Mg3FeO4 [Cmmm] / LDA (remark: not the ground state) / largest spin moment on one atom: 3.423 μB
MoRaF6 [R-3m], under biaxial strain of +2% in the (11-20) plane / HSE06 / largest spin moment on one atom: 1.727 μB
FeSbO4 [I41md], +2.4% biaxial strain in the (001) plane / HSE03 (remark: doubtful: the result may have an error that comes from the set-up or the analysis) / largest spin moment on one atom: 4.166 μB
wolframite-type nickel molybdate [P2/c], under 10 GPa pressure / PBEsol / largest spin moment on one atom: 1.407 μB [measured: NiMoO4 (C2/m) at ambient pressure: ordered moment = 1.62 μB (for Ni, 1.5 K, neutron powder diffraction)]
BiMnKCl6 [P312], ferromagnetically ordered / WC / largest spin moment on one atom: 4.328 μB
SrV3O8 [P21/m] / r2SCAN / largest spin moment on one atom: 0.904 μB
iron trifluoride [Pm-3m], magnetic configuration: parallel / r2SCAN / largest spin moment on one atom: 4.085 μB [measured: FeF3 (pyrochlore, Fd-3m): ordered moment = 3.32 μB (for Fe, neutron diffraction)]
C6H12CuN2O8 [P-1] / EV93 / largest spin moment on one atom: 0.624 μB
VBaI4 [P2/m], magnetic configuration: parallel / LDA+U / largest spin moment on one atom: 2.779 μB
MnGe2SSe2 [Imm2] / HSE06 / largest spin moment on one atom: 4.510 μB
MnB2GeO6 [R-3], spins alternating (10-10) planes / HISS / largest spin moment on one atom: 4.533 μB / energy relative to the ferromagnetic start: -0.82 meV per Mn atom
Cr5InS8 [C2/m] / vdW-DF2 / largest spin moment on one atom: 2.816 μB
osmium tetrachloride [Cmmm], under biaxial strain of +2% in the (001) plane / r2SCAN+D3(BJ) / largest spin moment on one atom: 1.423 μB / energy relative to the unstrained cell: 1.061 meV/atom / mean in-plane stress, positive in tension: 0.572 GPa
C26H12Br4FeO2S12 [C2/c], under biaxial strain of -1% in the (001) plane / HSE06+D3(BJ) / largest spin moment on one atom: 3.987 μB
gamma-manganese(II) sulfide, ↑↓↑↓ spin order / r2SCAN / largest spin moment on one atom: 4.235 μB / energy relative to the parallel start: -113.6 meV per Mn atom [measured: MnS (wurtzite, P63mc): ordered moment = 5 μB (for Mn)]
Al2Pd5U [I4/mmm], under biaxial strain of +2.25% in the (110) plane / PBEsol (remark: doubtful: the result may have an error that comes from the set-up or the analysis) / largest spin moment on one atom: 1.923 μB
Mn3HgSe3Te [P3m1] / HSE06 (remark: not the ground state) / largest spin moment on one atom: 4.624 μB
PtVTiS6 [Cm], under biaxial strain of -2% in the (010) plane / r2SCAN+rVV10 / largest spin moment on one atom: 1.178 μB
Ga4Ni4Ru3FeMn4 [P-43m], +1.5% strain applied along the [111] axis / r2SCAN / largest spin moment on one atom: 3.452 μB / uniaxial stress, positive in tension: 4.341 GPa
C10H24N2NiO6 [C2] / r2SCAN+SOC / largest spin moment on one atom: 1.670 μB / largest orbital moment on one atom, in size: 0.074 μB
Mg2VTaN4 [P2/m] / HSE06 / largest spin moment on one atom: 1.652 μB
CoCuP2O7 [C2], under 4 GPa pressure / r2SCAN0 / largest spin moment on one atom: 2.773 μB
C6H18Cr2N12 [R-3] / r2SCAN0 / largest spin moment on one atom: 2.741 μB
CoBaSe2O8 [R-3], 120° spin spiral / HSE06 / largest spin moment on one atom: 2.728 μB / energy relative to the parallel start: 1.367 meV per Co atom
CmS2 [P2_1/m], +1.6% strain applied along the [001] axis / PBEsol+D4 / largest spin moment on one atom: 6.507 μB / energy relative to the unstrained cell: 2.107 meV/atom / uniaxial stress, positive in tension: 2.285 GPa
V2ErK3O8 [P-3m1] / PBEsol / largest spin moment on one atom: 2.884 μB
RuW [Pm-3m], keeping the TiRu lattice / PBEsol / largest spin moment on one atom: 0.294 μB
Cu2Cr2SbS6 [C2/m], magnetic configuration: parallel / WC / largest spin moment on one atom: 2.774 μB
Fe2Tl2As [Fmm2] / PBE / largest spin moment on one atom: 2.650 μB
MoCoY2O6 [R-3] / r2SCAN-L (remark: not the ground state) / largest spin moment on one atom: 1.342 μB
chromium(III) oxide [Immm], magnetic ordering: UUD / LDA / largest spin moment on one atom: 2.430 μB / energy relative to the parallel start: -64.16 meV per Cr atom [measured: Cr2O3 (corundum, R-3c): ordered moment = 2.76 μB (for Cr)]
MnKRbF6 [F-43m], UUDD spin arrangement / WC / largest spin moment on one atom: 2.374 μB / energy relative to the parallel start: -0.678 meV per Mn atom